Formula, Symmetry, observed, Theory, Formation energy per atom [eV atom⁻¹]
β-Na₂S₂, -, "formation enthalpy = -398 kJ/mol (powder, 298.15 K, experimental value quoted from the National Bureau of Standards tables)", r2SCANh, -1.02
OsO₄, C2/c, "formation enthalpy = -93.4 kcal/mol (yellow, c II, 298 K)", optB86b-vdW, -1.06